Computed values

Formula  Symmetry  System  measured  Theory  Remark  Result
CoAg2Cu  C2/m  (010) surface, 4.0 Å film  -  PBEsol  -  density of electronic states g(E) within roughly 0.2 eV on either side of the Fermi level 0.881 states/eV per atom; spin polarization around the Fermi energy -58.54 %; largest single-site spin moment (m_max) 1.740 μB
Ga3AlAsP2Sb  Cm  -  -  PBE  -  unit cell dimension a 7.018 Å; b lattice parameter 4.061 Å; lattice parameter c 13.52 Å; theoretical density 4.331 g/cm^3; mean nearest-neighbour (NN) spacing 2.439 Å; As–neighbour distance averaged over the 4 closest atoms 2.489 Å
LaIrSi3  I4mm  point defect Al(Si) (5-fold site), 16.7% Al  -  PBE  -  density of electronic states g(E) within roughly 0.4 eV on either side of the Fermi level 0.329 states/eV per atom
InGa2AlO6  R3  Ge substituting for Al, 1 in 4  -  LDA  doubtful: it includes the strain energy of another functional's geometry  substitutional energy 5.04 eV
ordered Ge0.25Si0.75  Cmcm  (001) surface, 5.9 Å film, hydrogen-capped  -  PBE  -  γ (relative to bulk and molecular H2) 0.169 J/m^2
VMoH  Cm  (010) surface, 4.7 Å film  -  AM05  -  vacuum work function 3.43 eV
NbMo2WSe8  Pmm2  -  -  rSCAN  doubtful: it includes the strain energy of another functional's geometry  mixing enthalpy with respect to Pmm2 NbMo3Se8 and Pmm2 NbW3Se8 -0.526 meV atom⁻¹
Ga5P2As2Sb  R3m  -  -  PET-MAD-S 1.6+D3(BJ) (machine-learned potential)  -  Voigt–Reuss–Hill shear modulus 40.52 GPa; modulus of elasticity (Hill average) 101.2 GPa; C11 125.7 GPa; C12 38.98 GPa; C13 32.74 GPa; C33 142.6 GPa
hexagonal FeTe  P63/mmc  (11-20) surface, 4.0 Å film  -  MACE-MPA-0 (machine-learned potential)  -  specific surface energy 0.24 J/m^2
Ti2N2O  Cmc2_1  (010) surface, 12.1 Å film  -  PBE  -  ionisation energy 4.64 eV
CdZnIn4O8  F-43m  neutral point defect V(O) (next to 1 Cd and 3 In), 28-atom cell, from the pure elements  -  MACE-MPA-0+D3(BJ) (machine-learned potential)  -  formation energy E_f 4.36 eV
KYCdAs2  Cmc21  -  -  AM05  doubtful: it includes the strain energy of another functional's geometry  E_form -0.74 eV atom⁻¹
Mg3MnTe4  P-4m2  -  -  r²SCAN0  -  calculated largest E_g near the Fermi energy 4.192 eV; calculated HOMO-LUMO gap 4.192 eV; largest single-site spin moment (m_max) 4.505 μB
YCuAs2  P4/nmm  -  volume 18.67 Å³/atom (293 K, diffraction)  PET-OMat-S (machine-learned potential)  -  average volume per atom 18.9 Å3/atom
Ga2AlPAs2  P3m1  neutral As-on-Ga antisite (next to 4 As), 24-atom cell, from the pure elements  -  LDA  doubtful: it includes the strain energy of another functional's geometry  formation energy E_f 2.01 eV
M'-YTaO4  P2/c  (010) surface, 16.3 Å film  YTaO4 (P2/c): optical gap 5.1 eV (at an unstated temperature, from absorption and luminescence, on a powder)  HSE06@PBE  -  calculated band gap E_g 6.04 eV
CoNi3Si8  Pmmm  neutral Co interstitial, 24-atom cell, from the pure elements  -  PET-OMat-S (machine-learned potential)  -  formation energy E_f -0.07 eV
NaLiC2  Imm2  -  -  PBE+D3(BJ)  -  mixing enthalpy with respect to Immm LiC and Immm NaC 74.87 meV atom⁻¹
pilsenite (Bi4Te3)  -  neutral point defect N(i), 28-atom cell, Te-rich  -  LDA  doubtful: it includes the strain energy of another functional's geometry  formation energy E_f 2.25 eV
GaAlNP  P3m1  (11-20) surface, 3.5 Å film  -  WC  -  ionisation energy 5.51 eV
YAl4N5  C2/m  (100) surface, 8.7 Å film  -  PBEsol  -  specific surface energy 2.50 J/m^2
Li3Bi  P6_3/mmc  neutral point defect V(Bi), 24-atom cell  -  r²SCAN+D3(BJ)  doubtful: the moment doesn't fit the electron count, so bands are partly filled on this k-mesh  net μ_spin per cell 0.865 μB; largest single-site spin moment (m_max) 0.017 μB
Ga3AlIn2N6  P31m  (10-10) surface, 14.8 Å film  -  r2SCAN  -  electron affinity (EA) 3.97 eV
TlAlF4  I4/mcm  -  -  HSE06@PBE  -  calculated largest E_g near the Fermi energy 5.508 eV; calculated HOMO-LUMO gap 5.508 eV
SnGe3  R3m  (11-20) surface, 4.2 Å film, hydrogen-capped  -  LDA  -  ionisation energy 4.68 eV
Ti2CrWC4  R-3m  -  -  PBE  -  density of electronic states g(E) within roughly 0.4 eV on either side of the Fermi level 0.498 states/eV per atom; max. Γ phonon freq. (computed cell) 721.2 1/cm
C54 TiSi2  -  point defect Al(Si), under +1% of biaxial strain in the (001) plane, 1 in 24  -  PBE  -  substitutional energy 0.40 eV
Mn2NiAg  P4/mmm  (110) surface, 8.1 Å film  -  PW91  -  magnetization M 2.16 μB per atom
W6C5  C2/m  (110) surface, 4.4 Å film  -  PBEsol  -  specific surface energy 2.76 J/m^2
Zn6S4TeSe  R3  -  -  PW91  -  calculated largest E_g near the Fermi energy 1.469 eV; calculated HOMO-LUMO gap 1.469 eV
NbMo2  P-3m1  neutral point defect V(Mo), 27-atom cell, Nb-rich  -  SevenNet-l3i5 (machine-learned potential)  -  formation energy E_f 2.50 eV
Sn2GeSi  P3m1  -  -  GFN1-xTB (tight binding)  -  Voigt–Reuss–Hill shear modulus 18.16 GPa; modulus of elasticity (Hill average) 49.29 GPa; C11 76.96 GPa; C12 40.94 GPa; C13 44.23 GPa; C33 112.6 GPa